Computed values

* GaSb (gallium antimonide), keeping the AlSb lattice: PBE (remark: without LO-TO splitting) highest optical phonon frequency at Γ 208 cm⁻¹ [lab value: unstrained GaSb (zinc blende, F-43m): highest zone-centre phonon 225.6 cm⁻¹ (Raman scattering)]